- iridium silicide (IrSi3) (space group #186): HSE06+D3 a 4.674 Å, cell length c 6.168 Å; vs lab value: a = 4.35, c = 6.63 Å (hexagonal)
- RhSb3 (space group Im-3): AM05 G_iso 56.3 GPa, polycrystalline elastic modulus E 142 GPa, Poisson's ratio of a randomly oriented polycrystal 0.262, elastic tensor component C11 192 GPa, elastic tensor component C12 53.3 GPa, elastic tensor component C13 53.3 GPa
- titanium germanide (Ti5Ge3) (space group #193): r²SCAN+rVV10 cell volume per atom 15.9 Å³ per atom; vs lab value: volume 16.06 Å³/atom (diffraction)
- Pb5(PO4)3Cl (space group P63/m): HSEsol cell volume per atom 14.8 Å³ per atom; vs lab value: volume 15.14 Å³/atom (diffraction)
- Li2EuGeS4 (space group #121): DFT (PBEsol) formation energy per atom -1.27 eV per atom
- AlB2-type HfB2 (space group #191): LAK cell volume per atom 10.1 Å³ per atom; vs lab value: volume 9.90 Å³/atom (diffraction)
- inverse spinel Fe2TiO4 (space group #74): vdW-DF-cx cell volume per atom 10.4 Å³ per atom; vs lab value: Fe2TiO4 (Fd-3m): volume 11.14 Å³/atom (diffraction)
- bismuth titanium oxide (Bi12TiO20) (space group #197): optB88-vdW a 10.247 Å; vs lab value: a = 10.188 Å (X-ray diffraction)
- NaFeO2 (space group Pna21): DFT (PBEsol) formation energy per atom -1.51 eV per atom; vs lab value: formation enthalpy -698.3 kJ/mol, or -1.809 eV/atom (orthorhombic, 298 K)
- defect chalcopyrite CdIn2Te4 (space group I-4): SCAN cell volume per atom 35.9 Å³ per atom; vs lab value: volume 34.10 Å³/atom (diffraction)
- livingstonite (HgSb4S8): HSEsol formation energy per atom -0.26 eV per atom
- BaCuTeF (space group P4/nmm): HSE06 hybrid DFT calculated E_gap 2.01 eV; vs lab value: band gap 2.3 eV
- NaClO3 (space group P213): r²SCAN+D4 a 6.503 Å; vs lab value: a = 6.58 Å (G0_1 (NaClO3 type), diffraction)
- C15 YIr2 (space group #227): rev-vdW-DF2 formation energy per atom -0.82 eV per atom; vs lab value: formation enthalpy -178 kJ/mol, or -0.616 eV per atom (give or take 0.029, by direct-synthesis calorimetry)
- δ-VN: r²SCANh local spin moment on V 1.30 μ_B
- calcite-type FeCO3: vdW-DF3-opt2 cell volume per atom 9.5 Å³ per atom; vs lab value: volume 9.75 Å³/atom (diffraction)